Computed values

Experiment gives AgAlS2 (chalcopyrite, I-42d) a density of 3.94 g/cm³. Calculations on AgAlS$_2$ in R3m with HSE06 yield a lattice constant a of 3.520 Å, a lattice constant c of 20.65 Å, a density of 4.474 g/cm³ and a mean distance to the nearest neighbour of 2.409 Å.
Calculations on Sr$_2$CoB$_2$O$_6$ in C2/m with r2SCAN yield a lattice constant a of 9.027 Å, a lattice constant b of 5.151 Å, a lattice constant c of 6.125 Å, a density of 4.656 g/cm³, a mean distance to the nearest neighbour of 1.665 Å and a β of the conventional cell of 118.2 °.
With HSE06+D3, we obtain for GeH$_3$Cl in Cmc2$_1$ (at a pressure of 3 GPa) a lattice constant a of 6.600 Å, a lattice constant b of 5.194 Å, a lattice constant c of 7.835 Å, a density of 2.748 g/cm³, a mean distance to the nearest neighbour of 1.647 Å and a shortest distance from Ge to its first shell of neighbours of 1.507 Å.
With PBEsol, we obtain for Pd$_3$Pt$_2$Ni$_3$ in R3m (at a pressure of 12 GPa) a lattice constant a of 2.649 Å, a lattice constant c of 50.29 Å, a density of 14.44 g/cm³, a mean distance to the nearest neighbour of 2.554 Å, a shortest distance from Pt to its first shell of neighbours of 2.548 Å and a longest distance from Pt to its first shell of neighbours of 2.757 Å.
In experiments on C10HgMn2O10 (P-1), a = 6.325 Å (single crystal, single-crystal X-ray diffraction, on the paper's own axes). With r²SCAN+rVV10, we obtain for C10HgMn2O10 in P-1 (+1.5% biaxial strain in the (010) plane) a lattice constant a of 6.180 Å, a lattice constant b of 6.080 Å, a lattice constant c of 9.384 Å, a density of 2.837 g/cm³, a mean distance to the nearest neighbour of 1.267 Å and a shortest distance from O to its first shell of neighbours of 1.144 Å.
With r²SCAN+D3(BJ), we obtain for C₆H₁₂AgN₂O₈ in P1̄ a lattice constant a of 4.642 Å, a lattice constant b of 6.449 Å, a lattice constant c of 9.112 Å, a density of 2.201 g/cm³, a mean distance to the nearest neighbour of 1.156 Å and a shortest distance from H to its first shell of neighbours of 0.978 Å.
Calculations on CeIrAl$_4$Ga$_2$ in P4/mmm with r2SCAN yield a lattice constant a of 4.221 Å, a lattice constant c of 8.201 Å, a density of 6.589 g/cm³, a mean distance to the nearest neighbour of 2.567 Å, a shortest distance from Al to its first shell of neighbours of 2.515 Å and a longest distance from Al to its first shell of neighbours of 2.984 Å.
In experiments on ZrMo2O8 (phase not stated), the density is 3.9 g/cm³. Calculations on ZrMo$_2$O$_8$ in P-3m1 with r²SCAN+D3(BJ) yield a lattice constant a of 5.909 Å, a density of 3.964 g/cm³ and a mean distance to the nearest neighbour of 1.784 Å.
Calculations on AgCuHgGeSe$_4$ in Ama2 (uniaxial [100] strain of +1.2%) with r2SCAN yield a lattice constant a of 8.749 Å, a lattice constant b of 8.260 Å, a lattice constant c of 11.14 Å, a density of 6.274 g/cm³, a mean distance to the nearest neighbour of 2.446 Å and a shortest distance from Hg to its first shell of neighbours of 2.576 Å.
With PBEsol, we obtain for MnFe$_3$Pt$_3$Ni in Pmm2 a lattice constant a of 2.679 Å, a lattice constant b of 3.660 Å, a lattice constant c of 10.61 Å, a density of 13.84 g/cm³ and a mean distance to the nearest neighbour of 2.574 Å.
Calculations on Mg2Sc2Co in I4/mmm (at 4 GPa) with PBEsol yield a lattice constant a of 3.085 Å, a lattice constant c of 19.27 Å, a density of 3.575 g/cm³, a mean distance to the nearest neighbour of 2.793 Å, a shortest distance from Sc to its first shell of neighbours of 2.641 Å and a longest distance from Sc to its first shell of neighbours of 3.159 Å.
When C6H18BGaO (P21/c) is measured, a = 11.531, b = 7.647, c = 12.552 Å (single crystal, 190 K, single-crystal X-ray diffraction, on the paper's own axes). With HSE06+D3, we obtain for C6H18BGaO in P21/c (at 2 GPa) a lattice constant a of 10.63 Å, a lattice constant b of 7.274 Å, a lattice constant c of 11.69 Å, a density of 1.536 g/cm³, a mean distance to the nearest neighbour of 1.153 Å and a shortest distance from O to its first shell of neighbours of 1.446 Å.
With r2SCAN, we obtain for TiAuB in P-3m1 a lattice constant a of 3.039 Å, a lattice constant c of 9.807 Å, a density of 10.83 g/cm³ and a mean distance to the nearest neighbour of 2.286 Å.
With r2SCAN, we obtain for Hf$_5$AlRh$_4$ in P4/mmm (at a pressure of 1.5 GPa) a lattice constant a of 3.340 Å, a lattice constant c of 15.44 Å, a density of 12.84 g/cm³, a mean distance to the nearest neighbour of 2.806 Å, a shortest distance from Al to its first shell of neighbours of 2.867 Å and a longest distance from Al to its first shell of neighbours of 3.340 Å.
Measurements on Ca4TiN4 (P-1) find a = 5.976, b = 6.013, c = 8.988 Å (crystal structure determination, on the paper's own axes). With r2SCAN, we obtain for Ca$_4$TiN$_4$ in P-1 (uniaxial [001] strain of -2%) a lattice constant a of 6.002 Å, a lattice constant b of 6.068 Å, a lattice constant c of 8.795 Å, a density of 3.110 g/cm³, a mean distance to the nearest neighbour of 2.145 Å and a shortest distance from Ti to its first shell of neighbours of 1.933 Å.
Calculations on Ru$_6$CoNi$_3$ in P4mm with PBEsol yield a lattice constant a of 2.598 Å, a lattice constant c of 18.08 Å, a density of 11.45 g/cm³, a mean distance to the nearest neighbour of 2.559 Å, a shortest distance from Ni to its first shell of neighbours of 2.555 Å and a longest distance from Ni to its first shell of neighbours of 2.598 Å.